Formula & Symmetry & Case & observed & Theory & Result \\
\hline
Al6P2AsSb3 & P3m1 & - & - & r²SCAN & lattice constant a 4.131 Å; lattice constant c 20.47 Å \\
PdTiGe & P6$_{3}$mc, #186 & - & - & r²SCAN & lattice constant a 4.190 Å; lattice constant c 6.313 Å; density 7.853 g/cm³; mean distance to the nearest neighbour 2.555 Å; shortest distance between two atoms 2.498 Å \\
Ag$_{4}$La$_{3}$Ba & P4/mmm, #123 & Mg substituting for Ag, 1 in 16 & - & r²SCAN & lattice constant a 5.509 Å; lattice constant c 7.723 Å; mean distance from the doped site to its 14 nearest neighbours 3.585 Å; change in volume per atom 0.802 % \\
ordered In$_{0.5}$Ga$_{0.5}$Se & P$\bar{6}$m2, #187 & Sn substituting for Ga (next to 1 In and 3 Se), 1 in 12 & - & r²SCAN+D3(BJ) & lattice constant a 3.912 Å; lattice constant c 32.96 Å; mean distance from the doped site to its 4 nearest neighbours 2.774 Å; change in volume per atom 1.328 % \\
PtLaGe$_{3}$ & P2/m, #10 & - & - & r²SCAN & lattice constant a 4.358 Å; lattice constant b 4.302 Å; lattice constant c 11.43 Å; density 8.710 g/cm³; mean distance to the nearest neighbour 2.607 Å; β of the conventional cell 100.7 ° \\
ZnSiO$_{3}$ ilmenite & - & Na substituting for Zn, 1 in 8 & - & r²SCAN & lattice constant a 4.756 Å; lattice constant c 13.84 Å; mean distance from the doped site to its 3 nearest neighbours 2.115 Å; change in volume per atom 0.807 % \\
AsBr2IZn3 & Pm & point defect Te_I, 1 in 4 & - & r²SCAN & lattice constant a 6.738 Å; lattice constant b 4.032 Å; lattice constant c 7.400 Å; mean distance from the doped site to its 3 nearest neighbours 2.565 Å; change in volume per atom -1.721 % \\
Li2OsCl6 & R-3 & Ta substituting for Os, 1 in 4 & - & r²SCAN+D3(BJ) & lattice constant a 6.194 Å; lattice constant c 17.14 Å; mean distance from the doped site to its 6 nearest neighbours 2.361 Å; change in volume per atom 1.233 % \\
AlIn$_{5}$As$_{2}$Sb$_{4}$ & Pm, #6 & Sn substituting for In (site 1 of 5), 1 in 10 & - & r²SCAN & lattice constant a 7.803 Å; lattice constant b 4.513 Å; lattice constant c 11.00 Å; mean distance from the doped site to its 4 nearest neighbours 2.828 Å; change in volume per atom 1.287 % \\
Mn$_{3}$Nb$_{2}$Ge & R$\bar{3}$m, #166 & - & - & GGA-PBEsol & lattice constant a 4.814 Å; lattice constant c 11.97 Å \\
CoFeSi & Pnma, #62 & - & a = 4.942, b = 3.776, c = 7.172 Å (powder, Guinier X-ray diffraction, on the paper's own axes) & GGA-PBEsol & lattice constant a 4.801 Å; lattice constant b 3.718 Å; lattice constant c 7.040 Å; density 7.551 g/cm³; mean distance to the nearest neighbour 2.309 Å; shortest distance between two atoms 2.284 Å \\
24R-SiC & - & Be substituting for Si (site 4 of 8), 3.12% Be & - & r²SCAN & lattice constant a 3.074 Å; lattice constant c 60.52 Å; mean distance from the doped site to its 4 nearest neighbours 1.927 Å; change in volume per atom -0.122 % \\